Simulation summary

Compound & Symmetry & Case & measured & Theory & Remark & Result \\
\hline
BaSrHf2O6 & Cmmm & - & - & GGA-PBEsol & doubtful: it includes the strain energy of another functional's geometry & formation energy -3.43 eV per atom \\
CsRbKCrF$_6$ & F-43m, #216 & neutral Rb vacancy ($\mathrm{V_{Rb}}$), 40-atom cell & - & GGA-PBEsol & - & total spin magnetic moment of the cell 11 μ_B; largest local spin magnetic moment μ$_{spin}$ 2.161 μ_B \\
BiSbTe3 & P21/m & sheet, 1 layer & - & HSE06@PBE & - & ionization potential 5.30 eV \\
WMoN & I-4m2 & (100) surface, 6.3 Å film & - & rSCAN & - & E$_{vac}$ − E$_F$ 4.05 eV \\
ordered Ga$_{0.2}$Al$_{0.8}$As(100) slab & I-4, #82 & 13.5 Å film & - & HSE & - & theoretical minimum vertical band gap 1.133 eV \\
BaHg & Pm-3m & (110) surface, 17.3 Å film & - & GGA-PBE & - & N(E) within ~0.2 eV of E$_F$ 0.819 states/eV per atom \\
SnSeS & Imma, #74 & - & - & r²SCAN & - & formation energy -0.46 eV per atom \\
B$_2$NP(11-20) slab & P3m1, #156 & 7.2 Å film & - & GGA-PBEsol & - & nearest-neighbor distance averaged over all atoms 1.623 Å; z$_{max}$ − z$_{min}$ of the slab's atomic positions 6.527 Å; minimum nearest-neighbour distance 1.442 Å \\
InAlO$_3$ & P6$_3$/mmc, #194 & - & - & GGA-PBEsol & - & unit cell dimension a 3.254 Å; cell parameter along the c axis 11.90 Å; mass per unit volume 5.777 g cm⁻³; nearest-neighbor distance averaged over all atoms 1.940 Å; minimum nearest-neighbour distance 1.879 Å \\
RuNi$_2$Cu$_2$(001) slab & C2/m, #12 & 8.1 Å film & - & GGA-PBEsol & - & net spin moment 0.32 μB per atom \\
YSc$_4$N$_5$ & R-3m, #166 & - & - & GGA-PBEsol & - & unit cell dimension a 3.215 Å; cell parameter along the c axis 39.38 Å \\
BaCuP & P6$_3$/mmc, #194 & Zn atom occupying a Cu lattice site ($\mathrm{Zn_{Cu}}$), 25% Zn & - & GGA-PBE & - & N(E) within ~0.4 eV of E$_F$ 0.339 states/eV per atom \\
cadmium dichloride & R-3m, #166 & - & - & r²SCAN & - & conduction-band effective mass 0.38 m0 \\
TaWTe$_4$ & P-6m2, #187 & Sb atom occupying a Te lattice site ($\mathrm{Sb_{Te}}$) (next to 3 W), 1 in 16 & - & rev-vdW-DF2 & - & unit cell dimension a 3.614 Å; cell parameter along the c axis 13.74 Å; average distance from the impurity site to the 3 nearest atoms 2.769 Å; relative change in mean atomic volume -1.178 % \\
Ga$_4$NAs$_3$ & Cm, #8 & Ge atom occupying an As lattice site ($\mathrm{Ge_{As}}$) (site 2 of 3), 16.7% Ge & - & PBEsol+D3 & - & N(E) within ~0.4 eV of E$_F$ 0.158 states/eV per atom \\
ZnCdGeSiO6 & R3 & Ga substituting for Cd, 1 in 4 & - & GGA-PBEsol & - & energy of substitution 0.44 eV \\
ilmenite CdTiO3 & R-3 & - & volume 11.85 Å³/atom (diffraction) & DFT-LDA & - & volume 11.5 Å^3/atom \\
ordered InP$_{0.5}$Sb$_{0.5}$ & R3m, #160 & Ge atom occupying an In lattice site ($\mathrm{Ge_{In}}$) (next to 3 P and 1 Sb), 1 in 14 & - & GGA-PBE & - & unit cell dimension a 4.454 Å; cell parameter along the c axis 21.74 Å; average distance from the impurity site to the 4 nearest atoms 2.613 Å; relative change in mean atomic volume -0.521 % \\
vanadium oxymonochloride & Pmmn, #59 & 2D sheet, 2 layers & - & PBE+U & - & ionization potential 6.85 eV \\
LaNdH$_6$ & R-3m, #166 & Ba atom occupying a Nd lattice site ($\mathrm{Ba_{Nd}}$), 1 in 4 & - & GGA-PBE & - & energy of substitution 1.86 eV \\
TiNbC$_2$ & R-3m, #166 & - & - & GGA-PBE & - & N(E) within ~0.4 eV of E$_F$ 0.319 states/eV per atom \\
HfPtGe2 & Pmn21 & (010) surface, 11.5 Å film & - & GGA-PBEsol & - & E$_{vac}$ − E$_F$ 3.89 eV \\
α-LiAlO2 & R-3m & (11-20) surface, 14.0 Å film & - & HSE06@PBE & - & conduction band minimum below the vacuum level 1.89 eV \\
Ba3CdO4 & Pm-3m & - & - & MACE-MPA-0 (machine-learned potential) & - & θ$_D$ from elastic constants 293.7 K \\